DFT results

A sheet of BN was studied in GFN1-xTB (tight binding) (remark: without LO-TO splitting), where its maximum zone-center phonon frequency (no LO-TO splitting) equals 1254 cm⁻¹. Within LDA, 2H-SiGe (+2% uniaxial deformation along [1-100], cell otherwise fixed) (remark: without LO-TO splitting) is found to have a maximum zone-center phonon frequency (no LO-TO splitting) of 408 cm⁻¹. As measured, Si0.5Ge0.5 (diamond-type random alloy, Fd-3m) has a highest zone-centre phonon of 490 cm⁻¹ (film, 300 K, Raman scattering). Within MACE-MPA-0 (machine-learned potential), rock-salt indium nitride (+0.8% [001] uniaxial strain) (remark: without LO-TO splitting) is found to have a maximum zone-center phonon frequency (no LO-TO splitting) of 222 cm⁻¹. In the lab, InN (F-43m) shows a highest zone-centre phonon of 457 cm⁻¹ (film, Raman scattering). Within LDA, IrNiSi (F-43m, #216) (remark: without LO-TO splitting) is found to have a maximum zone-center phonon frequency (no LO-TO splitting) of 270 cm⁻¹. cubic calcium titanate (at 8 GPa) was studied in r2SCAN (remark: without LO-TO splitting), where its maximum zone-center phonon frequency (no LO-TO splitting) equals 652 cm⁻¹. Within PBE+D3(BJ), InAlO3 (R3m, #160) (lattice parameters set to GaAlO3 values) (remark: without LO-TO splitting) is found to have a maximum zone-center phonon frequency (no LO-TO splitting) of 732 cm⁻¹. Within PBEsol, ilmenite zinc metastannate (+1% isotropic strain within the (0001) plane) (remark: without LO-TO splitting) is found to have a maximum zone-center phonon frequency (no LO-TO splitting) of 594 cm⁻¹. Within r2SCAN, 2H-CuInO2 (P63/mmc) (+2.4% shear strain between [11-20] and [0001]) (remark: without LO-TO splitting) is found to have a maximum zone-center phonon frequency (no LO-TO splitting) of 723 cm⁻¹. In experiments on unstrained CuInO2 (3-layer polytype, R-3m), the highest zone-centre phonon is 678 cm⁻¹ (powder, Raman). Ba3HfTi2O9 (Cmmm) was studied in MACE-MPA-0 (machine-learned potential) (remark: without LO-TO splitting), where its maximum zone-center phonon frequency (no LO-TO splitting) equals 743 cm⁻¹. Within PBE, iron digermanide (P4/mmm, #123) (remark: without LO-TO splitting) is found to have a maximum zone-center phonon frequency (no LO-TO splitting) of 289 cm⁻¹. Li12ReMoN8 (P-4m2) was studied in PET-OMat-S (machine-learned potential) (remark: without LO-TO splitting), where its maximum zone-center phonon frequency (no LO-TO splitting) equals 848 cm⁻¹. Within PBE+D3(BJ), HgSe2 (Pa-3) (on the lattice of HgS2) (remark: without LO-TO splitting) is found to have a maximum zone-center phonon frequency (no LO-TO splitting) of 270 cm⁻¹.